1. Sr3ZrF10 in #63: r²SCAN (remark: has imaginary modes; without LO-TO splitting) maximum zone-center phonon frequency (no LO-TO splitting) 588 cm⁻¹
2. CaMg2WN4 in Pmn21: r²SCAN (remark: without LO-TO splitting) maximum zone-center phonon frequency (no LO-TO splitting) 924 cm⁻¹
3. Ba2BiScTi2O9 in Cmmm: r²SCAN (remark: has imaginary modes; without LO-TO splitting) maximum zone-center phonon frequency (no LO-TO splitting) 773 cm⁻¹
4. CdCN3H6I3 in Cc: r2SCAN+rVV10 (remark: without LO-TO splitting) maximum zone-center phonon frequency (no LO-TO splitting) 3638 cm⁻¹
5. Bi3O2S3 in #139: r2SCAN+rVV10 (remark: has imaginary modes; without LO-TO splitting) maximum zone-center phonon frequency (no LO-TO splitting) 528 cm⁻¹
6. PtTe2F in #12: r2SCAN+rVV10 (remark: without LO-TO splitting) maximum zone-center phonon frequency (no LO-TO splitting) 383 cm⁻¹
7. Zr2Sb in #139: r²SCAN (remark: without LO-TO splitting) maximum zone-center phonon frequency (no LO-TO splitting) 263 cm⁻¹
8. B20 FeGe in #198: r²SCAN (remark: without LO-TO splitting) maximum zone-center phonon frequency (no LO-TO splitting) 285 cm⁻¹ [experiment: highest zone-centre phonon 290 cm⁻¹ (cubic B20, single crystal, far-infrared reflectivity)]
9. AgZnF6 in #148: r²SCAN (remark: without LO-TO splitting) maximum zone-center phonon frequency (no LO-TO splitting) 566 cm⁻¹
10. SrCuTaS4 in #11: r2SCAN+rVV10 (remark: has imaginary modes; without LO-TO splitting) maximum zone-center phonon frequency (no LO-TO splitting) 451 cm⁻¹
11. MnC4H4O4·4H2O in #2: r2SCAN+U+rVV10 (remark: without LO-TO splitting) maximum zone-center phonon frequency (no LO-TO splitting) 3478 cm⁻¹
12. UPtGa in P-62m: r²SCAN (remark: without LO-TO splitting) maximum zone-center phonon frequency (no LO-TO splitting) 186 cm⁻¹